C4H10F4GeS2 (P21/c): calculated and measured properties

### Volume
| source | value | notes |
|---|---|---|
| lab | 10.28 Å³/atom | 120 K, diffraction |
| SevenNet-0+D3(BJ) (machine-learned potential) | 10.09 Å³/atom | calculated |
| HSE06+D3 | 10.2 Å³/atom | calculated |
| HSE06+D3(BJ) | 10.17 Å³/atom | calculated |
| LDA | 9.165 Å³/atom | calculated |
| r2SCAN+D3(BJ) | 9.9 Å³/atom | calculated |
| rVV10 | 10.06 Å³/atom | calculated |
| r2SCAN+rVV10+SOC | 9.787 Å³/atom | calculated |